Q: What does DFT (r2SCAN) give for YPt2As [Pnma, No. 62]?
A: The formation energy is -1.06 eV/atom.

Task: estimate the DFT (r2SCAN) result for NaCl-type NaBr.
Answer: volume 26.3 Å³/atom
Experiment gives it a volume of 26.64 Å³/atom (diffraction).

Task: estimate the DFT (r2SCAN) result for Li3EuCu5 [R32, No. 155].
Answer: largest atomic moment 6.71 μB, magnetisation 0.00 T, size of the spin polarisation at Fermi level 0.0 % and lead of parallel spins over the best other order -1 meV per magnetic atom

Q: What does DFT (r2SCAN) give for BeGa3AsTe4 [P1]?
A: The density is 5.39 g/cm³, the energy above competing phases is 3 meV/atom and the cohesive energy is 3.13 eV/atom.

Task: estimate the DFT (r2SCAN) result for Ti2MnFeCo4 [R3m, No. 160].
Answer: net magnetic moment 1.32 μB/atom

Task: estimate the PBE linear response, Monte Carlo result for NiAs-type MnAs (transition: Curie).
Answer: Curie temperature by linear response 576 K
In experiments on MnAs (P63/mmc), the Curie temperature is 310 K (single crystal, approximate).

Q: What does DFT (r2SCAN) give for LaPd3Pb2 [P6/mmm, No. 191]?
A: The formation energy is -0.41 eV/atom.

Q: What does DFT (r2SCAN) give for Pd3Sn7Sb2 [P-3m1, No. 164]?
A: The volume is 24.5 Å³/atom.